Simulation summary

Task: estimate the DFT (PBEsol) result for Ca2ZrMnO6 (Fm-3m) (remark: not the ground state).
Answer: volume 12 Å³/atom

Q: What does DFT (r2SCAN) give for Hg$_{3}$ZnSTe$_{3}$ (Amm2, #38)?
A: The density is 7.199 g/cm³, the mean distance to the nearest neighbour is 2.657 Å, the lattice constant a is 4.409 Å, the lattice constant b is 8.970 Å, the lattice constant c is 12.62 Å and the mean distance from Hg to its 4 nearest neighbours is 2.777 Å.

Q: What does DFT (LDA) give for MoNiSi (Imma, #74) (remark: doubtful: it includes the strain energy of another functional's geometry)?
A: The energy of formation is -0.6 eV/atom.

Q: What does optB88-vdW give for half-Heusler NbIrGe (remark: without LO-TO splitting)?
A: The top optical phonon is 210 cm-1.

Task: estimate the PET-OMat-S (machine-learned potential) result for Zr$_{2}$CSb (R$\bar{3}$m, #166).
Answer: energy of formation -0.8 eV/atom

Task: estimate the DD-r2SCANH result for Hf$_{3}$N$_{4}$ (Fd$\bar{3}$m, #227).
Answer: calculated band gap 2.1 eV
Experimentally, Hf3N4 (I-43d) has a band gap of 1.8 eV (at an unstated temperature, by x-ray absorption and emission).

Q: What does PET-OMAD-S (machine-learned potential) give for KSrRhH6 (F-43m)?
A: The volume is 13 Å³/atom.

Task: estimate the DFT (PBEsol) result for AuAgSb$_{4}$ (P2/m, #10).
Answer: bulk modulus 79 GPa